{"compound": "HgSe", "space_group": "P3221, no. 154", "system": "+1.6% [1-100] uniaxial strain", "measured": "unstrained HgSe (F-43m): volume = 28.07 Å³/atom (diffraction)", "method": "PET-MAD-S 1.6 (machine-learned potential)", "V/N [Å3/atom]": 28.2}
{"compound": "half-Heusler TiNiGe", "system": "+1.6% [111] uniaxial strain", "method": "HSE06", "V/N [Å3/atom]": 14.8}
{"compound": "Sc2MnGa", "space_group": "P4/mmm, no. 123", "method": "MACE-MPA-0 (machine-learned potential)", "V/N [Å3/atom]": 18.2}
{"compound": "W3Mo4", "space_group": "Fmm2", "method": "r²SCAN", "V/N [Å3/atom]": 15.8}
{"compound": "HfZrS2Se2", "space_group": "P3m1, no. 156", "method": "r²SCAN+rVV10", "V/N [Å3/atom]": 24.0}
{"compound": "Cs2SeS2", "space_group": "Cmc21, no. 36", "system": "-2% [001] uniaxial strain", "method": "HSE06", "V/N [Å3/atom]": 36.3}
{"compound": "BaYCuTe2Se", "space_group": "Cmc21, no. 36", "method": "r²SCAN", "V/N [Å3/atom]": 30.1}
{"compound": "CdMoF6", "space_group": "P63/mmc", "method": "r²SCAN", "V/N [Å3/atom]": 15.7}
{"compound": "Zr2GaB", "space_group": "R-3m, no. 166", "system": "ε_biax = -1% in the (11-20) plane", "method": "r²SCAN+SOC", "V/N [Å3/atom]": 17.5}
{"compound": "Mn5In", "space_group": "Cmmm, no. 65", "system": "+2% [010] uniaxial strain", "method": "PBEsol", "V/N [Å3/atom]": 12.4}
{"compound": "BaCu2InSe3S", "space_group": "Cm, no. 8", "system": "-4.5% [010] uniaxial strain", "method": "PET-MAD-S 1.6 (machine-learned potential)", "V/N [Å3/atom]": 24.6}
{"compound": "Hf5PbSe8", "space_group": "C2/m, no. 12", "method": "r²SCAN+rVV10", "V/N [Å3/atom]": 23.1}